DFT results

r²SCAN+SOC gives B19 VPt (-1.6% strain applied along the [010] axis) a volume of 13.9 Å³ per atom. When unstrained VPt (P4/mmm) is measured, the volume is 14.08 Å³/atom (diffraction).